Calculated properties

LDA+U run on calcium zinc copper oxide CaZnCu4O6 (Pmm2) finished: cell volume per atom = 10.1 Å³ per atom
GGA-PBEsol run on NiSi (Pmmn) finished: cell volume per atom = 11.3 Å³ per atom; vs expt.: NiSi (Pnma): volume 12.10 Å³/atom (diffraction)
LDA run on In (I4/mmm) finished: cell volume per atom = 25.0 Å³ per atom; vs expt.: volume 26.02 Å³/atom (diffraction)
PET-OMat-S (machine-learned potential) run on Fe-Ir-Al compound FeIrAl2 (Fm-3m) finished: cell volume per atom = 12.8 Å³ per atom
RPBE run on lithium aluminum selenide LiAlSe2 (I-42d) finished: cell volume per atom = 24.6 Å³ per atom
MACE-MPA-0 (machine-learned potential) run on Zr2NiP (P21/m) finished: cell volume per atom = 16.6 Å³ per atom
GGA-PBEsol run on AlB2-type ZrB2 finished: cell volume per atom = 10.1 Å³ per atom; vs expt.: volume 10.18 Å³/atom (diffraction)
r²SCAN run on scandium indium oxide ScInO3 (R3c) finished: cell volume per atom = 12.3 Å³ per atom
GGA-PBE run on Sr-Ca compound SrCa5 (C2/m) finished: cell volume per atom = 44.1 Å³ per atom
PET-MAD-S 1.6 (machine-learned potential) run on LiBC5 (Amm2) finished: cell volume per atom = 8.8 Å³ per atom
r²SCAN run on AlB2-type ThAl2 finished: cell volume per atom = 23.4 Å³ per atom; vs expt.: volume 23.13 Å³/atom (diffraction)
RPBE run on sodium iodide NaI (F-43m) finished: cell volume per atom = 48.8 Å³ per atom; vs expt.: NaI (Fm-3m): volume 33.90 Å³/atom (diffraction)